DFT results

Formula; Symmetry; Case; measured; Method; Remark; Volume [Å³/atom]
Fe₃Co₅; #25; -0.8% biaxial strain in the (010) plane; -; PET-OMat-S (machine-learned potential); -; 9.9
WTiO₄; #31; -; -; r2SCAN; -; 10.8
rutile GeO₂; #136; -; volume 9.26 Å³/atom (diffraction); PET-MAD-S 1.6 (machine-learned potential); -; 9.3
tetragonal PbTiO3; P4mm; -; volume 12.68 Å³/atom (298 K, diffraction); PBE; doubtful: it relaxed to a cell whose proportions differ from the given one's by over 8%; 14.0